Computed values

1. HfZrO4 in P-4m2, +2.4% biaxial strain in the (001) plane: PET-OMat-S (machine-learned potential) energy relative to the unstrained cell 21.58 meV/atom, mean in-plane stress, positive in tension 12.10 GPa
2. orthorhombic Ti₃MoZn₂ in Cmmm, no. 65: PBEsol elastic Debye temperature 350.6 K
3. tetragonal KAlSiO₄ in I4̄, no. 82: HSE06 volume 16 Å³/atom [experiment: KAlSiO4 (P63): volume 14.35 Å³/atom (diffraction)]
4. trigonal KNaMnCl₆ in P312, no. 149: SCAN+rVV10 largest spin moment on one atom 2.938 μB
5. Zr3NiO in Cmcm, +0.5% uniaxial strain along [100]: PBEsol density of states within about 0.2 eV of the Fermi level 0.676 states/eV per atom, energy relative to the unstrained cell 0.276 meV/atom, uniaxial stress, positive in tension 1.109 GPa
6. tetragonal Ti₅TaSb₂ in P4̄m2, no. 115, -1% axial strain in the [001] direction: AM05 (remark: doubtful: the average over energy may be far from the value at the Fermi level itself, and can even change the other way) density of states within about 0.2 eV of the Fermi level 1.565 states/eV per atom
7. monoclinic cadmium metasilicate, -2% axial strain in the [010] direction: r2SCAN (remark: without LO-TO splitting) highest zone-center phonon 1158 cm-1
8. orthorhombic Cu₂TiSe₂Te in Imm2, no. 44: r2SCANh calculated band gap 1.1 eV
9. tetragonal xenon difluoride (XeF₂) in I4/mmm, no. 139: B1WC calculated band gap 4.6 eV
10. cubic Sc₄C₃ in I4̄3d, no. 220, under biaxial strain of +1.5% in the (001) plane, other dimensions fixed: HSE06 calculated band gap 1.1 eV
11. monoclinic Na₂LaBiSe₄ in P2/m, no. 10: PET-MAD-S 1.6 (machine-learned potential) volume 28 Å³/atom
12. triclinic C₁₈H₁₄O₂S₂ in P1̄, no. 2: r2SCAN+D3(BJ) (remark: doubtful: two programs disagree under rVV10) lattice constant a 3.808 Å
13. trigonal InAl₅As₃P₃ in P3m1, no. 156, -0.75% axial strain in the [112̄0] direction: GLLB-SC (remark: doubtful) electron effective mass 0.34 m_e
14. CrP2Se6 in R3, -1.5% biaxial strain in the (0001) plane: rev-vdW-DF2 magnetic moment 0.2 μB/atom
15. monoclinic Na₄AlGaF₁₀ in C2/m, no. 12: CAM-B3LYP calculated smallest direct gap 11.41 eV, median energy of the optical transitions 21.77 eV
16. rhombohedral sodium bismuth titanate (NaBiTi₂O₆) in R3, no. 146, (0001) in-plane biaxial strain of +1.2%: LDA (remark: doubtful) hole mass (harmonic mean over directions) 4.636 m_e
17. tetragonal Ta₈SeS₃ in I4mm, no. 107: r2SCAN+rVV10 reflectance at 589 nm 51.01 %, refractive index at 589 nm 2.658, extinction coefficient at 589 nm 2.885, refractive index at 193 nm 2.032, extinction coefficient at 193 nm 2.539
18. monoclinic Na₄K₂I₅Cl in C2/m, no. 12: AM05 (remark: doubtful: it includes the strain energy of another functional's geometry) formation energy -1.6 eV/atom
19. monoclinic ZrPtS₄ in P2/m, no. 10: PBE0@PBE calculated smallest direct gap 2.486 eV
20. tetragonal Ni₂IrPtCu₂Al₂ in P4̄m2, no. 115: PET-OMat-S (machine-learned potential) (remark: without LO-TO splitting) highest zone-center phonon 305 cm-1
21. monoclinic Na₃BrI₂ in Cm, no. 8, chemically ordered, P1: PET-OMat-S (machine-learned potential) volume 43 Å³/atom
22. tetragonal Ta₅Hf₃ in P4/mmm, no. 123: LDA density of states within about 0.2 eV of the Fermi level 1.448 states/eV per atom
23. hexagonal YNi₂Mg₃ in P6/mmm, no. 191: MACE-MPA-0 (machine-learned potential) volume 19 Å³/atom
24. CO2 in P42/mnm, at 4 GPa: LDA (remark: without LO-TO splitting) highest zone-center phonon 2396 cm-1 [experiment: CO2 (alpha-CO2 (cubic), Pa-3): highest zone-centre phonon 2344 cm⁻¹ (film, 65 K, infrared transmission spectroscopy)]